We ran GGA-PBEsol on orthorhombic Ge8 Pd1 Y4 (space group Pmm2, orthorhombic) (P = 5 GPa) and found that its density of states within about 0.4 eV of the Fermi level is 0.364 states/eV per atom.

We ran r²SCAN+D3(BJ) on orthorhombic Hf4 Si8 Ta3 Ti1 (space group Pmm2, orthorhombic) and found that its density of states within about 0.4 eV of the Fermi level is 0.470 states/eV per atom.

We ran GGA-PBEsol on hexagonal Al2 B1 La1 (space group P6222, hexagonal) (uniaxially strained by +2% along [11-20]) and found that its density of states within about 0.4 eV of the Fermi level is 0.484 states/eV per atom.

When tetragonal Cr1 Fe2 Ga4 Ge4 W1 (space group I-42m, tetragonal) is calculated with r²SCAN, the density of states within about 0.4 eV of the Fermi level is 0.346 states/eV per atom, the spin polarisation near the Fermi level is -23.02 % and the largest spin moment on one atom is 2.215 μB.

We ran vdW-DF-cx on tetragonal Ba3 Mo2 O7 (space group I4/mmm, tetragonal) and found that its density of states within about 0.4 eV of the Fermi level is 0.379 states/eV per atom.

When orthorhombic Ca2 O4 Ru1 (space group Cmce, orthorhombic) (uniaxially strained by +0.75% along [010]) is calculated with GGA-PBEsol, the density of states within about 0.4 eV of the Fermi level is 0.418 states/eV per atom, the spin polarisation near the Fermi level is -8.79 %, the largest spin moment on one atom is 0.828 μB, the energy relative to the unstrained cell is 0.215 meV/atom and the uniaxial stress, positive in tension is 0.845 GPa. In experiments on Ca2 O4 Ru1 (Pbca), the ordered moment is 1.3 μB (for Ru, by neutron diffraction, on a powder).

We ran GFN1-xTB (tight binding) on monoclinic ordered Si1.5Ge0.5C (space group Cm, monoclinic) and found that its density of states within about 0.4 eV of the Fermi level is 0.175 states/eV per atom.

When monoclinic Ir1 Ni3 Si4 (space group Cc, monoclinic) is calculated with WC, the density of states within about 0.4 eV of the Fermi level is 0.278 states/eV per atom.

We ran GGA-PBE on orthorhombic Co1 P2 Pt1 W2 (space group Pmn21, orthorhombic) ((001) plane strained biaxially by -1%) and found that its density of states within about 0.4 eV of the Fermi level is 0.618 states/eV per atom, its energy relative to the unstrained cell is 3.419 meV/atom and its mean in-plane stress, positive in tension is -3.948 GPa.

When hexagonal Co7 Ge4 (space group P-6m2, hexagonal) ((0001) plane strained biaxially by +1%) is calculated with LDA, the density of states within about 0.4 eV of the Fermi level is 1.145 states/eV per atom, the spin polarisation near the Fermi level is -23.34 %, the largest spin moment on one atom is 0.825 μB, the energy relative to the unstrained cell is 3.216 meV/atom and the mean in-plane stress, positive in tension is 4.428 GPa.

We ran r²SCAN+rVV10 on trigonal Nb1 S2 Se6 W3 (space group P3m1, trigonal) ((0001) plane strained biaxially by +3.6%) and found that its density of states within about 0.4 eV of the Fermi level is 0.216 states/eV per atom.

We ran GGA-PBE on orthorhombic Si2 Ti1 V1 (space group Pmm2, orthorhombic) ((010) plane strained biaxially by +2.4%) and found that its density of states within about 0.4 eV of the Fermi level is 0.718 states/eV per atom and its mean in-plane stress, positive in tension is 3.793 GPa.

When rhombohedral ordered Ta0.25Nb0.75Co2 (space group R3m, rhombohedral) ((0001) plane strained biaxially by +3%) is calculated with BLYP, the density of states within about 0.4 eV of the Fermi level is 1.576 states/eV per atom.

When KNb4O5F (space group P4/mmm) (+5.4% shear strain between [100] and [001]) is calculated with LDA, the density of states within about 0.4 eV of the Fermi level is 0.246 states/eV per atom.

When hexagonal La1 Te2 (space group P63/mmc, hexagonal) is calculated with r²SCAN+D3(BJ) (remark: doubtful), the density of states within about 0.4 eV of the Fermi level is 0.621 states/eV per atom.

When WTi2VS8 (space group Cmm2) (+3.6% biaxial strain in the (001) plane, other dimensions held) is calculated with TPSS, the density of states within about 0.4 eV of the Fermi level is 0.637 states/eV per atom.